Task: estimate the PBEsol result for rock-salt SrO in Fm-3m (at 12 GPa) (remark: without LO-TO splitting).
Answer: highest Γ-point phonon frequency 267 1/cm
Experiment gives SrO (Fm-3m) at ambient pressure a highest zone-centre phonon of 224.2 cm⁻¹ (TO mode).

Q: What does PBEsol give for rock-salt PbSe in Fm-3m (+3.6% uniaxial strain along [001]) (remark: without LO-TO splitting)?
A: The highest Γ-point phonon frequency is 53 1/cm.
In experiments on unstrained PbSe (Fm-3m), the zone-centre TO phonon is 5.4 meV (far-infrared reflection).

Task: estimate the SevenNet-l3i5 (machine-learned potential) result for hcp Mg (+1% (0001) biaxial strain) (remark: without LO-TO splitting).
Answer: highest Γ-point phonon frequency 220 1/cm
Measurements on unstrained Mg (hcp, P63/mmc) find a highest zone-centre phonon of 7.23 THz (290 K, Γ3+ mode, from force-constant fit to measured phonon data).

Task: estimate the SevenNet-0 (machine-learned potential) result for RhCuAl intermetallic in #216 (remark: without LO-TO splitting).
Answer: highest Γ-point phonon frequency 296 1/cm

Q: What does PBEsol give for the zirconium oxide ZrO₂ in #137 (+2% (001) biaxial strain) (remark: without LO-TO splitting)?
A: The highest Γ-point phonon frequency is 629 1/cm.
When unstrained ZrO2 (tetragonal, P42/nmc) is measured, the highest zone-centre phonon is 648 cm⁻¹ (powder, Raman spectroscopy).

Q: What does PBEsol give for Ta2RuCu in I4/mmm (remark: without LO-TO splitting)?
A: The highest Γ-point phonon frequency is 223 1/cm.

Q: What does PBEsol give for the titanium aluminum nitride TiAlN₂ in #115 (remark: without LO-TO splitting)?
A: The highest Γ-point phonon frequency is 656 1/cm.

Task: estimate the PET-OMAD-S (machine-learned potential) result for hexagonal TiB₂ (remark: without LO-TO splitting).
Answer: highest Γ-point phonon frequency 887 1/cm